Calculations on MgZn₂Se₃ [Imm2, orthorhombic] with SevenNet-l3i5 (machine-learned potential) yield a ΔH_f of -0.89 eV per atom.
With mBJ, we obtain for rosiaite-type lead metaantimonate (+0.5% isotropic strain within the (112̄0) plane) a calculated band gap of 3.17 eV. Experiment gives PbSb2O6 (P-31m) an optical gap of 3.54 eV (taking the edge as indirect, at an unstated temperature, by diffuse reflectance, on a powder).